Calculations on YZr3Rh4 [R-3m] with DFT (r2SCAN) yield a volume per atom of 18.9 Å³ per atom.

Calculations on YCuTe2 [No. 113] with r2SCAN+rVV10 yield a volume per atom of 28.1 Å³ per atom.

Calculations on GeIBr [No. 156] with r2SCAN+rVV10 yield a volume per atom of 32.2 Å³ per atom.

With DFT (r2SCAN), we obtain for Ca3AgAu2In3 [No. 189] a volume per atom of 23.9 Å³ per atom.

Calculations on La3Ru3Al [Cmcm] with DFT (r2SCAN) yield a volume per atom of 22.5 Å³ per atom.

With DFT (r2SCAN), we obtain for Zr2VAgN [No. 123] a volume per atom of 16.2 Å³ per atom.

Calculations on C3H16As2N2O8 [No. 15] with r2SCAN+rVV10 yield a volume per atom of 8.3 Å³ per atom. Experiment gives it a volume of 8.55 Å³/atom (293 K, diffraction).

With r2SCAN+rVV10, we obtain for BaY2Cl8 [No. 15] a volume per atom of 26.7 Å³ per atom.

Calculations on ScPd4Al3 [No. 166] with DFT (r2SCAN) yield a volume per atom of 15.1 Å³ per atom.

Calculations on Ti3SeBr4Cl3 [No. 143] with r2SCAN+U+rVV10 yield a volume per atom of 25.7 Å³ per atom.

Calculations on K3CmAs2S8 [C2/c] with r2SCAN+rVV10 yield a volume per atom of 27.0 Å³ per atom.

With DFT (r2SCAN), we obtain for Ba2Sr6PdPt [No. 225] a volume per atom of 46.0 Å³ per atom.

With DFT (r2SCAN), we obtain for NaAcRuH6 [No. 156] a volume per atom of 11.2 Å³ per atom.

With DFT (r2SCAN), we obtain for Ca2B2O5 [No. 2] a volume per atom of 12.1 Å³ per atom. Experiment gives Ca2B2O5 (P21/c) a volume of 11.91 Å³/atom (293 K, diffraction).

With r2SCAN+rVV10, we obtain for PoI [No. 12] a volume per atom of 41.0 Å³ per atom.

With DFT (r2SCAN), we obtain for Ba6Sr [R-3m] a volume per atom of 64.6 Å³ per atom.

With r2SCAN+U, we obtain for BaMo6O10 [No. 62] a volume per atom of 12.7 Å³ per atom. In the lab, it shows a volume of 11.85 Å³/atom (diffraction).

Calculations on YAgW2O8 [No. 1] with DFT (r2SCAN) yield a volume per atom of 13.0 Å³ per atom.

Calculations on Ba2PdPH [No. 11] with r2SCAN+rVV10 yield a volume per atom of 25.0 Å³ per atom.

Calculations on Cs3Ac3ThSe8 [No. 166] with r2SCAN+rVV10 yield a volume per atom of 39.9 Å³ per atom.

Calculations on C22H10Cl2F2O4 [No. 14] with r2SCAN+rVV10 yield a volume per atom of 10.9 Å³ per atom.

Calculations on SrYAuTe3 [No. 63] with r2SCAN+rVV10 yield a volume per atom of 30.1 Å³ per atom.

With DFT (r2SCAN), we obtain for Sr4Ca3 [No. 71] a volume per atom of 50.0 Å³ per atom.

With r2SCAN+rVV10, we obtain for Rb3NdTb2Se6 [No. 12] a volume per atom of 30.9 Å³ per atom.